First-principles data

delta-SnAu, biaxial ε_∥ = +2.4%, (0001) plane by r²SCAN → length of lattice vector a 4.463 Å, lattice parameter c 5.507 Å, mass density 11.04 g cm⁻³, average distance from each atom to its closest neighbor 2.837 Å, shortest center-to-vertex distance in the Au coordination polyhedron 2.754 Å, first-shell Au bond distance (max.) 2.921 Å; vs expt.: unstrained SnAu (NiAs-type hexagonal, P63/mmc): a = 4.322, c = 5.523 Å (literature experimental structure); unstrained SnAu (δ, P63/mmc): density = 11700 kg/m³
Sc-Hf-Zn compound Sc₂HfZn₆ (P6/mmm) by WC → calculated electronic band gap 0.00 eV